DFT-HSE06 gives wurtzite GaN with As on 8.33% of the anion sites (stress-free, Ga48N44As4 cell) (remark: this method missed its lab check) a calculated VBM–CBM gap (counting any defect levels) of 2.43 eV. ωB97M-V//ωB97X-D3(BJ) gives the reaction Rh(CH2CHCH2)3(g) + SiHCl3(g) → Rh(CH2CHCH2)2(SiCl3)(g) + CH3CHCH2(g) a ratio of the Eckart tunneling-corrected to the uncorrected rate constant for the highest TS at 100 °C of 1.4, a ratio of the Eckart tunneling-corrected to the uncorrected rate constant for the highest TS at 200 °C of 1.3, a ratio of the Eckart tunneling-corrected to the uncorrected rate constant for the highest TS at 300 °C of 1.2 and a ratio of the Eckart tunneling-corrected to the uncorrected rate constant for the highest TS at 400 °C of 1.1. r2SCAN with HSE06 band edges predicts that a B dopant on an Al site (BAl) in CuAu-ordered GaAlAs2 (No. 115) (atomically ordered alloy) has a sole stable charge state of 0.00 e. harmonic transition-state theory on RPBE//rev-vdW-DF2 predicts that SiN(CH3)2* → N(CH3)2* + Si* on Mo(321) has a log10 kf(200 °C) in s⁻¹ of 9.2, a log10 kf(300 °C) in s⁻¹ of 9.9, a log10 kf(400 °C) in s⁻¹ of 10.4 and a base-10 logarithm of the per-site reverse rate constant in s⁻¹ at 300 °C and unit coverages of 1.8. DFT-r2SCAN gives H in an interstitial position (H(i)) in magnesium aluminum oxide spinel (No. 227) a Bader charge of the H atom in charge state +1 of 0.58 e and a Bader charge of the H atom in charge state -1 of -0.77 e. DD-PBE0 on HSE06 geometries predicts that a defect pair of a Ge dopant on a Ga site and a Ga monovacancy (GeGa–VGa) in wurtzite gallium(III) nitride (No. 186) (charge +1, spin 3/2, about C1 symmetry, nucleus: Ga with 4 N at 1.93 to 1.94 Å, 1.93 Å from the atom with the most spin) (remark: the ground state is unsure) has a ⁶⁹Ga quadrupole coupling constant of 9.86 MHz and an atomic spin population (Voronoi partitioning) of -0.003 electrons. transition-state theory on optB88-vdW//r2SCAN+rVV10 gives MoCl5 adsorbed on a full inhibitor layer of aniline (bound by aniline → C6H6N* + H*; 1.7 per nm²) on bare amorphous HfO2 (1.19 nm² cell) (remark: not checked against measurements; one patch of a glass that a learned potential made; with estimated vibrations) an Ea(molecular desorption, 400 °C) in the Arrhenius rate law of 2.41 eV, a 250 °C rate constant for desorption as the intact molecule, as log10(k/s⁻¹) of -4.4, a 400 °C rate constant for desorption as the intact molecule, as log10(k/s⁻¹) of 0.8 and a 550 °C rate constant for desorption as the intact molecule, as log10(k/s⁻¹) of 4.1. transition-state theory on optB88-vdW//r2SCAN+rVV10 gives the reaction O-H* + HfCp2Me2 → O-Hf(C5H5)Me2* + CpH (HfCp2Me2 = bis(cyclopentadienyl)dimethylhafnium) on model native oxide of W: a-WO3, 4.1 OH nm⁻² (1.46 nm² periodic slab, gas held at 10 Pa) (remark: r2SCAN+rVV10 missed its lab check on sticking probabilities; a higher saddle may lie on the way; an unconfirmed saddle; one patch of a glass that a learned potential made; with estimated vibrations) a log₁₀ of the net reaction rate per surface site (s⁻¹) at 150 °C, side reactions ignored of -3.0, a log₁₀ of the net reaction rate per surface site (s⁻¹) at 250 °C, side reactions ignored of -2.8, a log₁₀ of the net reaction rate per surface site (s⁻¹) at 350 °C, side reactions ignored of -2.7 and a log₁₀ of the net reaction rate per surface site (s⁻¹) at 450 °C, side reactions ignored of -2.6. scalar-relativistic ωB97M-V predicts that an isolated neutral C–Br atom pair (classical trajectories on the repulsive branch of the lowest potential curve found, at the stated c.m. energy) (remark: not checked against measurements) has a transport cross-section σtr at E = 100 eV of 2.47 Å², a transport cross-section σtr at E = 300 eV of 1.37 Å², a transport cross-section σtr at E = 1000 eV of 0.613 Å² and a transport cross-section σtr at E = 3000 eV of 0.259 Å². DFT-r2SCAN gives a Zn atom (bonded to 4 O; to 5 O without the defect; 2.88 Å from the defect) at interstitial H (charge -1; as H on metal; nearest metals Zn at 1.6 Å, Zn at 1.7 Å, Ga at 2.3 Å, Zn at 2.9 Å and Zn at 3.0 Å) in amorphous InGaZnO_x (In/Ga/Zn molar ratio 1/3/6) (remark: such values missed their lab check; a learned potential made the glass; usually not the lowest form at this charge) a C_Q (e²qQ/h) of ⁶⁷Zn of 13.3 MHz and a quadrupolar asymmetry parameter ηQ of 0.78. DFT-r2SCAN predicts that an In atom (with a share of the trapped electrons; neighbours O at 2.11, 2.11, 2.13 and 2.28 Å; nearest metal In at 3.11 Å; 2.1 Å from the defect) at an O vacancy (charge 0; the missing O was bonded to 2 In, 1 Ga and 1 Zn; nearest metals In at 1.9 Å, Zn at 2.0 Å, Ga at 2.0 Å, In at 2.1 Å and Zn at 3.3 Å) in InGaZnO4 in the amorphous state (remark: not checked against measurements; a learned potential made the glass; with the core hole its sign may differ) has an In 1s BE shift (initial state only) vs. mean In BE of the defect-free film of 0.38 eV and an In 1s binding energy shift without final-state effects, relative to the same atom in the absence of the defect of 0.03 eV. HSE06 on r2SCAN geometries predicts that an O atom (neighbours Zn at 2.01 Å (which has 4 O), Zn at 2.03 Å (4 O), Zn at 2.03 Å (4 O), Zn at 2.04 Å (4 O); 1.97 Å from the defect) at an O vacancy (charge +1; the missing O was bonded to 4 Zn; nearest metals Zn at 1.8 Å, Zn at 1.9 Å, Zn at 2.0 Å, Zn at 3.0 Å and Zn at 3.3 Å) in amorphous InGaZnO_x (In/Ga/Zn molar ratio 1/1/4) (remark: a learned potential made the glass; it may ionize in a larger cell; this form is never the stable one in HSE06) has an integrated s spin density within the atom's PAW sphere of 0.006 electrons and a p spin population ρp inside the atom's PAW sphere of 0.019 electrons. HISS predicts that an O vacancy with added F near the interface of amorphous SiO2 on amorphous InGaZnO4 (1.6 Å into the amorphous SiO2 from interface 1) (remark: one site in one model; includes a wider rearrangement of the stack; not checked against measurements) has a passivation reaction energy referenced to F2 molecules, with the Fermi level at mid-gap of amorphous InGaZnO4 (negative = exothermic) of -3.79 eV and a ΔE_pass for HF → passivated defect + 1/2 H2, EF at midgap of a-InGaZnO4 (negative = exothermic) of -0.75 eV. DFT-PBEsol predicts that S substituting for Al at the metastable form of the coincidence interface of NiAl(110) with N-terminated wurtzite AlN(000-1) (one solute atom per 0.93 nm², matched at 8:11 surface cells, rotated by 12.4°, AlN strained by 3.7% and -2.7%) (remark: the same calculation in r2SCAN missed its lab check; an idealized interface, with no sites tried inside the AlN; the clean interface may be only metastable; the conductor would break within itself first; the fracture surfaces are metastable) has a Δ(2γ_int) per solute atom in the Rice-Wang model, solute on the NiAl fracture surface (negative = embrittling) of -1.49 eV. r2SCAN + Landauer transport gives the hcp Ru(10-10) / 6.9 N atoms per nm² / hcp Ru(10-10) junction (listed from the bottom up, close-packed rows parallel) (remark: this method missed its lab check on sharp joins of pure metals; an idealized interface; it has moments that may be an artifact) an areal resistance of 0.725 fΩ m², a mean probability of electron backscattering at the interface of 50.6 % and a Landauer–Büttiker conductance per unit area of 0.6982 ×10¹⁵ S/m². HSE06 on r2SCAN+rVV10 geometries predicts that a substrate-free Hf0.5Zr0.5O2 film with a thickness of 6 cation layers, cut parallel to the (010) plane of the polar Pca21 crystal (P ∥ c, alternating Hf/Zr planes, ε_biaxial = -3%, clean) (remark: not checked against measurements; the k-mesh can miss a band edge) has an E_vac − E_VBM averaged over both surfaces of 8.37 eV, a mean electron affinity of the two faces of 3.16 eV and a calculated VBM–CBM gap (counting any surface states) of 5.21 eV. DD-r2SCAN gives a defect pair of an As substitutional and a Zn substitutional (AsSi–ZnSi) in c-silicon (lowest formation energy configuration for each q) a min eig(Pij), elastic dipole tensor, q = -1, EF − E_VBM = 0 (positive for expansion) of 1.9 eV, an elastic dipole tensor, middle principal component, q = -1, EF at VBM, positive if the defect expands the lattice of 2.2 eV and a largest elastic dipole eigenvalue at charge -1, Fermi energy at the valence-band maximum (positive if the lattice expands) of 2.2 eV. ωB97M-V/SMD//B3LYP-D4 gives the aqueous oxidation of the Si-Si bond of SiHF-Si on an edge of a ten-atom cage cut from silicon and capped with H, as on a (100) face (a cluster model of silicon) by HO2⁻ (3 further explicit waters, etchant at 1 mol/L, multistep oxidation) (remark: this method missed its lab check) a G(reactant complex) − G(separated reactants) at 25 °C of 19.2 kJ mol⁻¹, a Gibbs free energy of the intermediate (adduct) relative to the separated reactants at 25 °C of -38.2 kJ mol⁻¹, a free energy of the second transition state (Si–O bond forming, Si–Si and O–O bonds breaking, hydrogen transfer) with respect to the isolated reactants at 25 °C of -9.2 kJ mol⁻¹ and a Gibbs free energy change from the separated reactants to the product complex at 25 °C of -532.8 kJ mol⁻¹. RPBE predicts that Li2AuGe (F-43m) has a lattice parameter a of 6.313 Å. In experiments on it, a = 6.17 Å (diffraction). RPBE on rescaled r2SCAN geometries gives an unsupported Ø 0.55 nm nanowire with [10-10] axial orientation, made of osmium (No. 194) (8 atoms per unit cell) (remark: functionals differ widely on its moments; its moments gain little, and may vanish with more k-points) a maximum atomic magnetic moment of 0.00 Bohr magnetons. DFT-r2SCAN gives a Si dangling bond (backed by three Si) with B in place of the Si near the interface of HfO2 on Si(001) (0.6 Å into the Si from interface 1, the upper (001) face of Si against HfO2) (remark: one site in one model; shallow levels aren't counted) a q(EF = E_VBM), Si of 0.00 e and an equilibrium charge state at EF = EC in Si of -1 e. ωB97X-D3(BJ) gives gaseous AlH2(nPr) (name: dihydrido(propyl)aluminium) a ZPVE of 2.903 eV. B2GP-PLYP-D3(BJ)//ωB97X-D3(BJ) predicts that the gas-phase dissociative electron attachment e⁻ + AlCl(OMe) → AlCl⁻ + OCH3 (remark: not checked against measurements) has a thermodynamic threshold energy at 0 K of 2.78 eV. r2SCAN+rVV10 gives the etch step *ReO2 + *O → ReO3(g) (the Re is an adatom, and takes O from the terrace) on Re(0001) with 8.6×10¹⁴ cm⁻² O adsorbed on the terrace (surface area of 1.05 nm² per cell) a q_Bader(O, reacting atom) at the TS of -1.04 e. HSE06 on r2SCAN+rVV10 geometries predicts that zinc blende AlN with B on 25% of the cation sites (stress-free, one quasi-random Al36B12N48 cell) (remark: not checked against measurements) has a VBO vs. wurtzite phase, anion-site alignment of -0.68 eV and a CBM relative to wurtzite CBM (aligned at the anions) of -1.10 eV. rev-vdW-DF2//r2SCAN+rVV10 predicts that the reaction N-H* + SiH(NMe2)3 → N-SiH(NMe2)2* + HNMe2 (first ligand exchange) on AlN(10-10), outermost Al atoms each bonded to one NH2, outermost N atoms each bonded to one H (A = 0.93 nm² per surface cell) (remark: not checked against measurements; other bonds change too) has a ΔE_rxn from the separated reactants to the separated products of -0.23 eV, an energy of reaction from isolated reactants to adsorbed products, before any product desorbs of -0.62 eV and a desorption energy E_des (gaseous product) of 0.39 eV. ωB97M-V//ωB97X-D3(BJ) gives the gas-phase dissociation MoCl5(NMe3) → MoCl4(NMe3) + Cl (remark: not checked against measurements) a bond strength (BDE, 0 K) of 1.37 eV. scalar-relativistic CCSD(T) gives an isolated neutral K–Pd atom pair (lowest electronic state found, relative to the separated-atom limit) (remark: not checked against measurements) a potential energy of interaction with the atoms 2.2 Å apart of -0.572 eV. HSE06 on r2SCAN geometries predicts that an Cu atom dissolved interstitially in amorphous SiBCN with 8% H content (q = -1, midgap Fermi level, mean over the most stable site in each supercell) (remark: not checked against measurements; the glass is a bond-switching model; the guest binds to a flaw of the glass in some cells; the glass settled further in some cells) has a solution energy with a gas-phase Cu atom as reference of -2.87 eV. DFT-HSE06 gives P in an interstitial position (P(i)) in B4 zinc(II) oxide (remark: a lower state may be missing; the guest may have taken a host atom's site; this method missed its lab check) a highest stable charge state of 5 e. r2SCAN+rVV10 gives one Rh atom on free-standing pristine monolayer 1H-MoS2 (where it lands) (remark: this method missed its lab check) a d⊥ from the sheet mid-plane of 2.72 Å. transition-state theory on ωB97M-V//r2SCAN+rVV10 gives the reaction [C3H7O]* + Mo(CO)6 → [C3H7O]Mo(CO)5* + CO at a full inhibitor layer of isopropanol (bound by iPrOH + OH* → C3H7O* + H2O; 3.6 per nm²), less one molecule per cell, on a-Al2O3 with a surface OH coverage of 7.2 per nm² (1.11 nm² periodic slab, gas held at 10 Pa) (remark: not checked against measurements; one patch of a glass that a learned potential made; the slab has a lower form; with estimated vibrations) a log₁₀ of the net reaction rate per surface site (s⁻¹) at 150 °C, side reactions ignored of -7.4, a log₁₀ of the net reaction rate per surface site (s⁻¹) at 250 °C, side reactions ignored of -6.0 and a log₁₀ of the net reaction rate per surface site (s⁻¹) at 350 °C, side reactions ignored of -5.1.